| compound | space group | case | measured | method | remark | result |
|---|---|---|---|---|---|---|
| SmNiB$_4$ | Cmmm | - | - | r2SCAN | - | Drude plasma frequency calculated with r2SCAN 3.55 eV; 300 K resistivity of 8-nm-wide square nanowires calculated with the r²SCAN functional 34.2 micro-ohm cm; phonon contribution to the resistivity at 77 K (Ziman formula, r2SCAN meta-GGA) 1.62 micro-ohm cm; Drude relaxation time at 300 K (r2SCAN) 13.5 fs; phonon-limited temperature coefficient of resistivity α (300 K) 0.514 % per K; ratio of the largest to the smallest principal resistivity calculated with r2SCAN 1.64 |
| NaAcS$_2$ | R$\bar{3}$m | - | - | r2SCAN+rVV10 | - | total magnetic moment per atom 0.00 μB/atom |
| KSbS2 | C2/c | (101) surface | - | r2SCAN+rVV10 | perhaps lowered by a distortion | surface formation energy 0.29 J/m² |
| Ta$_9$Ir$_8$AuGa$_2$Ge$_7$ | Imm2 | - | - | r2SCAN | - | lattice thermal conductivity along the most conductive direction at 300 K (BTE, r2SCAN) 23.97 W/m-K |
| HfTa$_6$TeO$_{20}$ | P$\bar{4}$m2 | - | - | evGW0 | - | theoretical energy band gap 2.31 eV |
| Tl$_2$HgS$_2$ | C2/m | - | - | r2SCAN | - | ΔE$_f$ -0.32 eV atom⁻¹ |
| Mg$_2$Sc$_3$AlS$_8$ | R$\bar{3}$m | - | - | r2SCAN | - | shear elastic modulus 31 GPa; E 81 GPa |
| Ta$_2$O$_3$Cl$_3$ | Pmmm | gap: G0W0, wavelength: 589, thickness: 500 | - | r2SCAN with independent particles and G0W0's gap, at 589 nm | - | sub-direct-gap refractive index n(589 nm) 1.91; refractive-index anisotropy Δn at 589 nm (when below the direct energy gap) 0.212 |
| TiBeB | P6$_3$/mmc | - | - | r2SCAN | - | electron-phonon resistivity at 300 K 14.0 micro-ohm cm |
| MoO$_2$ | P6$_3$/mmc | temperature: 300 | - | r2SCAN+rVV10 | - | lattice thermal conductivity along the most conductive direction at 300 K (BTE, r2SCAN) 204.97 W/m-K; direction-averaged phonon thermal conductivity of the isotopically pure crystal at 300 K from the Boltzmann transport equation with r2SCAN 163.83 W/m-K; four-phonon scattering fraction for heat-carrying modes at 300 K from the Boltzmann transport equation with r2SCAN 1.0 %; phonon mean free path at 50% cumulative lattice thermal conductivity at 300 K (BTE, r2SCAN) 152.6 nm; κ$_L$ along a at 300 K (BTE, r2SCAN) 204.97 W/m-K; phonon thermal conductivity along b at 300 K from r²SCAN Boltzmann transport calculations 204.97 W/m-K |
| La2Ti5O13 | Pba2 | - | - | r2SCAN | - | theoretical density 5.25 g/cm3; crystal binding energy relative to isolated atoms 6.81 eV atom⁻¹ |
| arsenopyrite-type RuAsS | - | - | - | HSE06 | - | HSE06 lattice thermal conductivity in the a direction at 300 K from the phonon BTE 42.58 W/m-K; bb component of the lattice thermal conductivity tensor at 300 K (BTE with HSE06 force constants) 39.03 W/m-K; κ$_L$,c (300 K, BTE, HSE06) 45.13 W/m-K; κ-weighted median phonon MFP (HSE06, BTE, 300 K) 143.7 nm; direction-averaged LTC in the isotopically pure limit at 300 K (phonon BTE at the HSE06 level) 45.42 W/m-K; four-phonon scattering rate normalized to the total rate for heat-carrying phonons at 300 K (BTE at the HSE06 level) 1.4 % |
| Sc$_4$NiIr$_2$ | R$\bar{3}$m | - | - | r2SCAN | - | width of the hyperbolic energy window 0.00 eV; metric chroma (C*) 11; lightness L* 73; CIE a* 5; b* 9; smallest principal plasma frequency ħω_p 4.09 eV |
| CrSi2-type NbGe$_2$ | - | (10$\bar{1}$1) facet | - | r2SCAN | - | surface formation energy 1.47 J/m² |
| BaZnP$_2$Se$_6$ | P312 | - | - | HSE06 | - | ΔE$_f$ -0.70 eV atom⁻¹ |
| Ti$_2$Ni$_2$Sn | P4$_2$/mnm | - | - | r2SCAN | - | shear elastic modulus 80 GPa; E 205 GPa |
| CsScBr$_4$ | P2$_1$/c | - | - | HSE06 | - | theoretical energy band gap 4.62 eV |
| Ca$_6$FeN$_5$ | R3c | (01$\bar{1}$5) facet | - | r2SCAN | - | surface formation energy 0.90 J/m² |
| Mg$_8$Ni$_3$Mn$_2$O$_{13}$ | P$\bar{1}$ | - | - | r2SCAN+U | - | total magnetic moment per atom 0.00 μB/atom |
| Ta$_8$WRe$_3$Au$_{12}$ | P4mm | - | - | r2SCAN | - | shear elastic modulus 73 GPa; E 196 GPa |
| tetragonal GeO$_2$ | - | carriers: electrons | - | PBEsol, with HSE06's band energies | - | acoustic phonon contribution to electron resistivity (to the nearest 5%) 5 %; DOS effective mass m*$_d$ of electrons with HSE06 band energies 0.28 m0 |
| LiZr$_2$N$_2$Cl$_2$ | R$\bar{3}$m | - | - | rev-vdW-DF2 | - | theoretical density 4.27 g/cm3; DOS(E$_F$) 0.39 per eV per atom |
| BeGeN2 | I-42d | - | BeGeN2 (Pmc21): band gap 4.9 eV (powder, diffuse reflectance) | HSE06 | - | theoretical smallest valence-to-conduction band separation at the same k-point 4.52 eV; bandgap calculated with spin–orbit coupling (SOC) 4.45 eV |
| Bi$_2$SnTe$_4$ | R$\bar{3}$m | - | - | r2SCAN+rVV10 | - | average volume per atom 34.0 Å3/atom |
| Heusler Co$_2$FeGa | - | - | band gap 0 eV (metallic, no gap) | r2SCAN+DMFT at 600 K with a fixed double counting | - | DMFT luminous transmittance of a 10 nm thick metallic film 24 %; energy gap of the paramagnetic phase in the DMFT optical-response calculation 0.0 eV; DMFT optical conductivity integrated up to 0.5 eV, normalized to the band-structure value 55 %; absorption coefficient at a wavelength of 5000 nm from dynamical mean-field theory 19.8 per μm; DMFT-calculated reflectivity R at λ = 5000 nm 78 %; flat-surface solar absorptivity calculated by DMFT 38 % |
| BeTeO4 | I-4 | - | - | r2SCAN | - | average volume per atom 14.8 Å3/atom |
| Ca$_3$B$_7$C$_{13}$ | Pmm2 | - | - | PBEsol | - | total magnetic moment per atom 0.00 μB/atom |
| Cs$_8$RbAuO | Cmcm | - | - | r2SCAN | the magnetic order is undecided | maximum local moment m$_{max}$ 0.04 μ_B; saturation magnetisation μ_0M_s 0.01 T; magnitude of the spin polarisation P at the Fermi energy 6 % |
| CaY$_3$BiSe$_3$ | Pm$\bar{3}$m | - | - | r2SCAN+rVV10 | - | shear elastic modulus 43 GPa; E 107 GPa |
| Ag3Zn5Al3 | P3m1 | - | - | r2SCAN | - | reflectance at a wavelength of 58.4 nm from time-dependent density functional theory 3.5 %; reflectance at a wavelength of 30.4 nm from time-dependent density functional theory 0.52 %; TD-DFT optical penetration depth δ$_p$ at λ = 58.4 nm 16.1 nm; TD-DFT optical penetration depth δ$_p$ at λ = 30.4 nm 18.2 nm |
| Nb$_6$IrSi | P$\bar{4}$m2 | spin-orbit: if heavy | - | Eliashberg theory (on r2SCAN's linear response, with PBEsol's spin-orbit correction) | - | isotropic Eliashberg T$_c$ 4.9 K; r2SCAN superconducting critical temperature from the anisotropic Eliashberg equations with any spin–orbit coupling (SOC) correction applied 5.5 K; electron-phonon coupling constant λ 0.66; logarithmic average phonon frequency ω$_{log}$ in r2SCAN, including any spin-orbit correction 19.8 meV; Sommerfeld constant from r2SCAN with any spin-orbit coupling correction included 24.89 mJ/(mol K²); defect-free London length λ$_L$ calculated with r2SCAN, including the spin-orbit correction if any 109 nm |
| KNaCu$_6$S$_4$ | R$\bar{3}$m | - | - | r2SCAN | - | theoretical density 3.53 g/cm3; energy relative to competing phases 30 meV/atom; crystal binding energy relative to isolated atoms 3.63 eV atom⁻¹ |